Calculated properties

KSr2Nb3O10 (Amm2, No. 38) by r²SCAN → density 4.64 g/cm³, energy above competing phases 13 meV/atom, cohesive energy 6.32 eV/atom
CrMoO4 (Pm, No. 6) by r2SCAN+U → energy of formation -2.10 eV/atom
Ba2LaAl2NbO9 (P-3m1, No. 164), compare: mixture by RPBE against the same mixture → energy in RPBE above the mixture of its competing phases 81 meV per atom
ordered Ba0.5Sr0.5HfTe3 (Pmn21, No. 31) by r2SCAN+rVV10 → volume 33.1 Å³/atom
TlNi3CoO8 (R-3m, No. 166) by r2SCAN+rVV10 → density 5.35 g/cm³, energy above competing phases 31 meV/atom, cohesive energy 4.51 eV/atom
HfSe2S (Pnma) by r2SCAN+rVV10 → volume 22.3 Å³/atom
SrPd2Tl2 (I4/mmm) by r²SCAN → net moment 0.00 μB/atom
BeB2O4 (P21/m, No. 11) by GGA-PBE → density 3.07 g/cm³, cohesive energy 6.56 eV/atom
CaWMoO7 (P-1) by r²SCAN → calculated band gap 0.16 eV
Mn2TeO6 (P-31c) by GGA-PBE → volume 10.7 Å³/atom
Mn4VO5 (P21/m) by r2SCAN+U → net moment 0.00 μB/atom
Y2Mn2O7 (Fd-3m) by r2SCAN+U → largest atomic moment 2.71 μB, magnetisation 0.57 T; vs lab value: saturation moment per atom = 0.4818 μB (powder, 5 K, magnetization versus field)